Computed values

At the DFT (r2SCAN) level, the (101) face of HfTa2Ga4 (I4/mmm, #139) shows a surface energy of 1.63 J/m^2.
At the DFT (r2SCAN) level, ordered In0.5Ga0.5Te (Pbca, #61) shows a density ρ of 5.26 g/cc, an energy relative to the most stable decomposition products of 11 meV atom⁻¹ and a cohesive energy E_c of 2.90 eV/atom.
At the DD-RSH-CAM with spin-orbit coupling level, KScSe2 (R-3m, #166) shows a theoretical excess of the smallest direct bandgap over the fundamental bandgap at the DD-RSH-CAM level of 0.95 eV.
At the DFT (r2SCAN) level, Ti7V2PbSnC8 (P3m1) shows a density ρ of 6.32 g/cc, an energy relative to the most stable decomposition products of 80 meV atom⁻¹, a cohesive energy E_c of 6.49 eV/atom and a total density of states (TDOS) at E_F of 0.28 per eV per atom.
At the DFT (r2SCAN) level, Mg2B3C3 (P63/mcm) shows a density ρ of 2.73 g/cc, an energy relative to the most stable decomposition products of 70 meV atom⁻¹, a cohesive energy E_c of 5.75 eV/atom and a total density of states (TDOS) at E_F of 0.11 per eV per atom.
According to DFT (r2SCAN), Ti9Ga4B12 (P-6m2, #187) has a density ρ of 5.10 g/cc, an energy relative to the most stable decomposition products of 37 meV atom⁻¹, a cohesive energy E_c of 6.02 eV/atom and a total density of states (TDOS) at E_F of 0.30 per eV per atom.
At the DFT (r2SCAN) level, MnRhSb (P4/nmm, #129) shows an atomic volume of 18.4 Å³/atom. When MnRhSb (F-43m) is measured, the volume is 19.34 Å³/atom (diffraction).
At the DFT (r2SCAN) level, ZrSiS (P4/nmm, #129) shows a modulus of elasticity in shear of 94 GPa and a modulus of elasticity in tension of 228 GPa.